GGA-PBEsol run on Hf2TiSiC4 in P3m1 (remark: without LO-TO splitting) finished: highest optical phonon frequency at Γ = 756 1/cm
PET-MAD-S 1.6 (machine-learned potential) run on CdCu4S4Se in R3m (remark: without LO-TO splitting) finished: highest optical phonon frequency at Γ = 319 1/cm
GGA-PBEsol run on CdBeSSe in Pmn21, +0.8% (001) biaxial strain (remark: without LO-TO splitting) finished: highest optical phonon frequency at Γ = 561 1/cm
SevenNet-l3i5 (machine-learned potential) run on HfInTe2 in R-3m (remark: without LO-TO splitting) finished: highest optical phonon frequency at Γ = 186 1/cm
r²SCAN run on Bi2O2Se in Immm (remark: without LO-TO splitting) finished: highest optical phonon frequency at Γ = 338 1/cm
GGA-PBEsol run on TeO2 in C2 (remark: without LO-TO splitting) finished: highest optical phonon frequency at Γ = 716 1/cm [experiment: TeO2 (P41212): highest zone-centre phonon 786 cm⁻¹ (at 85 K, by Raman scattering, on a single crystal)]
GGA-PBEsol run on MgZrTeO6 in P312, +1% (11-20) biaxial strain (remark: without LO-TO splitting) finished: highest optical phonon frequency at Γ = 648 1/cm
GGA-PBEsol run on Ba3Ga4O9 in R-3m (remark: without LO-TO splitting) finished: highest optical phonon frequency at Γ = 679 1/cm
PET-OMat-S (machine-learned potential) run on Hf3Ru2Co in P4/mmm (remark: without LO-TO splitting) finished: highest optical phonon frequency at Γ = 201 1/cm
rVV10 run on ScSnSbTe4 in R3m, uniaxially strained by +2% along [0001], zero transverse strain (remark: without LO-TO splitting) finished: highest optical phonon frequency at Γ = 211 1/cm
r²SCAN run on BaMg2SeS2 in Immm, [001] axis strained uniaxially by +3% (remark: without LO-TO splitting) finished: highest optical phonon frequency at Γ = 291 1/cm
Stillinger-Weber (force field) run on Hg3Zn3SeTe5 in P3m1, under 1.5 GPa (remark: without LO-TO splitting) finished: highest optical phonon frequency at Γ = 300 1/cm
GGA-PBEsol run on Mg2AgAlSe4 in I-42m, +0.8% biaxial strain in the (001) plane (remark: without LO-TO splitting) finished: highest optical phonon frequency at Γ = 346 1/cm
r²SCAN run on In2PdNi in P4/mmm (remark: without LO-TO splitting) finished: highest optical phonon frequency at Γ = 190 1/cm
HSE06+D3 run on C2INO in P-1, under 2 GPa (remark: without LO-TO splitting) finished: highest optical phonon frequency at Γ = 2372 1/cm
r²SCAN run on La2CrNiO6 in R-3 (remark: without LO-TO splitting) finished: highest optical phonon frequency at Γ = 665 1/cm
r2SCAN+D4 run on RbO2Cl in Cmcm, +0.5% (001) biaxial strain (remark: without LO-TO splitting) finished: highest optical phonon frequency at Γ = 830 1/cm
PET-OMAD-S (machine-learned potential) run on ZrMoCN in P31m (remark: without LO-TO splitting) finished: highest optical phonon frequency at Γ = 786 1/cm
r²SCAN run on Mo2CoB2 in Immm, -0.5% (001) biaxial strain (remark: without LO-TO splitting) finished: highest optical phonon frequency at Γ = 646 1/cm
PET-OMAD-S+D3(BJ) (machine-learned potential) run on Li4HCl2Br in P2/m (remark: without LO-TO splitting) finished: highest optical phonon frequency at Γ = 668 1/cm
GGA-PBEsol run on BaRh2GaAs in I4mm, +1% biaxial strain parallel to (100), zero out-of-plane strain (remark: without LO-TO splitting) finished: highest optical phonon frequency at Γ = 261 1/cm
GGA-PBEsol run on t-ZrO2, [100] axis strained uniaxially by +3% (remark: without LO-TO splitting) finished: highest optical phonon frequency at Γ = 638 1/cm [experiment: unstrained ZrO2 (tetragonal, P42/nmc): highest zone-centre phonon 648 cm⁻¹ (powder, Raman spectroscopy)]
rVV10 run on Mo2CrS2Se4 in P3m1, -3% biaxial strain parallel to (0001), zero out-of-plane strain (remark: not the ground state; doubtful; without LO-TO splitting) finished: highest optical phonon frequency at Γ = 463 1/cm
SevenNet-l3i5 (machine-learned potential) run on Sr3OS2 in P-3m1 (remark: without LO-TO splitting) finished: highest optical phonon frequency at Γ = 327 1/cm